KCl, (110) film, about 9 Å thick, with Rb for the outermost K / DFT-PBEsol / calculated smallest direct gap: 4.407 eV
Td-WTe<sub>2</sub> / optB88-vdW / density of states within about 0.4 eV of the Fermi level: 0.288 states/eV per atom
Ga<sub>6</sub>As<sub>5</sub>Sb (#1) / DFT-PBEsol / calculated gap between filled and empty levels: 0.000 eV
(010)-oriented Ta<sub>2</sub>O<sub>5</sub> surface (#65), 6.6-Å-thick slab / optB88-vdW (remark: doubtful: it includes the strain energy of another functional's geometry) / surface energy: 1.0 J/m2
Ga2PSb (R-3m), (11-20) surface, 5.6 Å film / RPBE+D3 (remark: doubtful: it includes the strain energy of another functional's geometry) / surface energy: 0.7 J/m2
CrAs, (010) slab, ≈7-Å-thick layer / DFT-r2SCAN / magnetic moment: 1.5 μB/atom
PbAlGaO<sub>4</sub> (#9) / SevenNet-l3i5 (machine-learned potential) / shear modulus (Hill average): 32.56 GPa / Young's modulus (Hill average): 82.72 GPa / highest zone-centre vibration of the computed cell: 793.0 cm⁻¹ / energy of mixing from PbGa2O4 and PbAl2O4 in the Ama2 structure: 6.490 meV/atom / Poisson's ratio (Hill average): 0.270 / longitudinal speed of sound in a polycrystal: 4.253 km/s
Hf<sub>4</sub>CoIr<sub>3</sub>Sb<sub>4</sub> (#215), Bi<sub>Sb</sub>, on 1 of 8 sublattice sites / TPSS (remark: doubtful: it includes the strain energy of another functional's geometry) / substitution energy: 1.0 eV
InGaPAs (#8) / DFT-PBE / calculated smallest direct gap: 0.174 eV
MoSTe (#160), 2D form, number of layers: 1 / DFT (LDA) / cleavage energy: 0.3 J/m2
(010)-oriented TaNbO<sub>5</sub> surface (#8), 9.6-Å-thick slab / AM05 (remark: doubtful: it includes the strain energy of another functional's geometry) / surface energy: 0.8 J/m2
C54 TiSi<sub>2</sub> (#70) / DFT (LDA) / formation energy: -0.6 eV/atom [experiment: formation enthalpy -170 kJ/mol, or -0.59 eV per atom (give or take 0.029, by high-temperature calorimetry)]
(110)-oriented bcc Ta surface, 4.6-Å-thick slab / DFT-PBEsol / mean distance to the nearest neighbour: 2.695 Å / distance between the film's outermost nuclei: 2.137 Å / shortest distance between two atoms: 2.695 Å
Al, N<sub>i</sub><sup>0</sup>, pure-element reservoirs, 36-atom supercell / DFT-PBEsol / formation energy: -1.0 eV
HgZnSe2 (P3m1) / PET-OMat-S (machine-learned potential) / formation energy: -0.4 eV/atom
beta-Si<sub>3</sub>N<sub>4</sub> (#176), Si<sub>i</sub><sup>0</sup>, Si-rich limit, 28-atom supercell / MACE-MPA-0 (machine-learned potential) / formation energy: 4.5 eV